{"formula": "rhombohedral SrNbO3", "sg": "R-3c", "case": "(11-20) facet, d_slab = 11.4 Å", "xc": "DFT (PBEsol)", "γ_surf [J m⁻²]": 1.39}
{"formula": "wurtz-kesterite Li2ZnSnS4", "case": "Au on the Zn site, 12.5% Au doping", "xc": "hybrid DFT (HSE06)", "a-axis length [Å]": 6.410, "unit-cell edge length b [Å]": 6.785, "unit-cell parameter c [Å]": 10.27, "⟨d⟩ from the doped site to its 4 NNs [Å]": 2.485, "change in average atomic volume [%]": 0.452}
{"formula": "YAuSi", "sg": "Pnma", "xc": "DFT (PBEsol)", "K0 [GPa]": 113}
{"formula": "GeSi2", "sg": "I41/amd", "case": "(100) surface, 7.8 Å film, hydrogen-capped", "xc": "hybrid DFT (HSE06)", "nucleus-to-nucleus film thickness excluding hydrogen atoms [Å]": 5.834, "closest contact distance among atoms other than hydrogen [Å]": 2.344}
{"formula": "Sc8P3S4O", "sg": "R-3m", "case": "As substituting for P, 1 in 6", "xc": "DFT (PBEsol)", "energy of substitution [eV]": 0.59}
{"formula": "triclinic CuC4NH3I", "sg": "P-1", "measured": "band gap = 2.28 eV (powder, diffuse reflectance)", "xc": "DD-r²SCANH", "calculated largest Eg near the Fermi energy [eV]": 2.347, "calculated energy separation between the highest filled and lowest empty states [eV]": 2.347}
{"formula": "hexagonal CsCaAt3", "sg": "P63/mmc", "case": "Ba on the Cs site, site fraction 1/6", "xc": "DFT (PBEsol)", "remark": "doubtful: a reported test of magnetic order or of stability may not show what is said of it", "energy of substitution [eV]": 1.35}
{"formula": "Hf2Zr2S7Te", "sg": "Pm", "case": "Cl substituting for S (site 3 of 7), 1 in 14", "xc": "rVV10", "energy of substitution [eV]": -0.15}
{"formula": "perovskite CsCaH3", "sg": "Pm-3m", "xc": "DFT (PBEsol)", "atomic volume [A^3/atom]": 18.7}
{"formula": "Rh2Pt", "sg": "P-3m1", "case": "neutral Pt-on-Rh antisite, 27-atom cell", "xc": "DFT (r2SCAN)", "average displacement of first-nearest-neighbor atoms away from the defect site [Å]": 0.018, "largest displacement of a host atom [Å]": 0.021}
{"formula": "monoclinic HfVO4", "sg": "P2/c", "xc": "MACE-MPA-0 (machine-learned potential)", "frequency of the lowest Γ-point optical mode (negative values denote imaginary frequencies) [1/cm]": 70.99}
{"formula": "hexagonal Mg2RuIn", "sg": "P63/mmc", "case": "(0001) facet, d_slab = 12.5 Å", "xc": "rMS-RPBEl", "γ_surf [J m⁻²]": 0.97}
{"formula": "orthorhombic RuNi4", "sg": "Immm", "case": "(010) facet, d_slab = 5.3 Å", "xc": "BEEF-vdW", "electronic DOS in a window of about ±0.2 eV centered on the Fermi energy [states/eV per atom]": 1.644, "degree of spin polarisation around EF [%]": -21.01, "largest local magnetic moment (spin contribution) [μB]": 0.649}
{"formula": "tetragonal Y5Au4Al", "sg": "P4/mmm", "xc": "DFT-LDA", "heat of formation [eV per atom]": -0.81}
{"formula": "YLuSc2O6", "sg": "R3", "case": "neutral Y vacancy, 40-atom cell", "xc": "hybrid DFT (HSE06)", "average displacement of first-nearest-neighbor atoms away from the defect site [Å]": 0.236, "largest displacement of a host atom [Å]": 0.255}
{"formula": "monoclinic BaSr3SnS5", "sg": "Cm", "xc": "DFT (PBEsol)", "remark": "doubtful", "reflectance at 589 nm [%]": 16.61, "real refractive index (589 nm)": 2.376, "extinction coefficient k at 589 nm": 0.005}
{"formula": "trigonal SrBeSbH", "sg": "P3m1", "xc": "hybrid DFT (HSE06)", "average electron effective mass [m₀]": 0.46}
{"formula": "Ti2RuSi2", "case": "thin (100)-oriented layer, around 9 Å in thickness, indices relative to the ordered structure's axes", "xc": "MS1", "work function [eV]": 4.32}
{"formula": "monoclinic Sn2S3 (tin sesquisulfide)", "sg": "P21/m", "xc": "DFT-LDA", "calculated smallest valence-to-conduction band gap at the same k-point [eV]": 0.473}
{"formula": "Au5Sn2Sb2", "sg": "C2/m", "case": "(010) surface, 4.4 Å film", "xc": "DFT (PBEsol)", "mean NN distance [Å]": 2.679, "slab thickness d between the centres of the outermost atoms [Å]": 3.621, "min. internuclear distance [Å]": 2.623}
{"formula": "hexagonal Ti5Sn3", "sg": "P63/mcm", "case": "Pb on the Sn site, site fraction 1/12", "xc": "GAM", "electronic DOS in a window of about ±0.4 eV centered on the Fermi energy [states/eV per atom]": 0.953}
{"formula": "trigonal Mg6Rh2Pt", "sg": "P-3m1", "case": "Ir on the Pt site, site fraction 1/4", "xc": "hybrid DFT (HSE06)", "electronic DOS in a window of about ±0.4 eV centered on the Fermi energy [states/eV per atom]": 0.221}
{"formula": "TiCrAl6", "sg": "P4/mmm", "case": "neutral Ti vacancy, 32-atom cell, from the pure elements", "xc": "PET-OMat-S (machine-learned potential)", "formation enthalpy [eV]": 2.36}
{"formula": "CaAgSb", "sg": "Pnma", "case": "(010) surface, 9.1 Å film", "xc": "DFT (r2SCAN)", "ionization potential [eV]": 3.77}
{"formula": "rhombohedral Zr3TaS8", "sg": "R-3m", "case": "neutral C in an interstitial position, 24-atom cell, μi = μi(pure element)", "xc": "r²SCAN+SOC", "remark": "doubtful: it includes the strain energy of another functional's geometry", "formation enthalpy [eV]": 2.31}
{"formula": "Ru5CoAl6", "sg": "Cmmm", "xc": "r²SCAN+rVV10", "electronic DOS in a window of about ±0.4 eV centered on the Fermi energy [states/eV per atom]": 0.703}
{"formula": "monoclinic Ba2BiTaO6", "case": "Cr on the Bi site, site fraction 1/4", "xc": "DFT (r2SCAN)", "total spin moment per cell [μB]": 3, "largest local magnetic moment (spin contribution) [μB]": 2.574}
{"formula": "hexagonal TiPo", "sg": "P63/mmc", "case": "(10-10) facet, d_slab = 6.5 Å", "xc": "DFT (r2SCAN)", "γ_surf [J m⁻²]": 0.00}
{"formula": "cubic zirconium vanadate", "sg": "Pa-3", "case": "H on the O site (next to 1 V), site fraction 1/28", "xc": "hybrid DFT (HSE06)", "a-axis length [Å]": 8.884, "avg. dopant–NN distance [Å]": 1.678, "change in average atomic volume [%]": -0.167}
{"formula": "tetragonal CaRu2BSnSi", "sg": "P4mm", "xc": "hybrid DFT (HSE06)", "atomic volume [A^3/atom]": 16.5}
{"formula": "TiRuO4", "sg": "P21/c", "case": "(001) surface, 7.3 Å film", "xc": "DFT (r2SCAN)", "work function [eV]": 5.57}
{"formula": "triclinic In4P3Sb", "sg": "P1", "case": "neutral In vacancy defect (site 1 of 4), simulation box of 32 atoms", "xc": "hybrid DFT (HSE06)", "remark": "doubtful: a hybrid seldom loses a moment, so this one has probably kept a false state from its start", "calculated largest Eg near the Fermi energy [eV]": 0.446, "calculated energy separation between the highest filled and lowest empty states [eV]": 0.000, "total spin moment per cell [μB]": 0.000, "largest local magnetic moment (spin contribution) [μB]": 0.000}